MoTaW2 in P4/mmm, tetragonal
functional: GGA-PBEsol
mean atomic volume: 16.0 Å3/atom

ordered Mg0.5Zn0.5O in P3m1, trigonal
functional: DFT-LDA
mean atomic volume: 11.3 Å3/atom

ceria (CeO2) in Fm-3m, at 4 GPa
functional: SevenNet-l3i5 (machine-learned potential)
mean atomic volume: 13.3 Å3/atom
lab value: CeO2 (Fm-3m) at ambient pressure: volume 13.20 Å³/atom (diffraction)

inverse perovskite InNSc3
functional: GGA-PBEsol
mean atomic volume: 17.2 Å3/atom
lab value: volume 17.60 Å³/atom (diffraction)

HgAl2C2 in P-3m1
functional: GGA-PBEsol
mean atomic volume: 13.0 Å3/atom

NaCl-type INa, at 2 GPa
functional: PET-OMAD-S (machine-learned potential)
mean atomic volume: 29.8 Å3/atom
lab value: INa (Fm-3m) at ambient pressure: volume 33.90 Å³/atom (diffraction)

ordered W0.8Mo0.2 in R-3m, rhombohedral
functional: EAM (force field)
mean atomic volume: 15.9 Å3/atom

ordered Ta0.5Nb0.5N in P-6m2, hexagonal
functional: GGA-PBE
mean atomic volume: 11.0 Å3/atom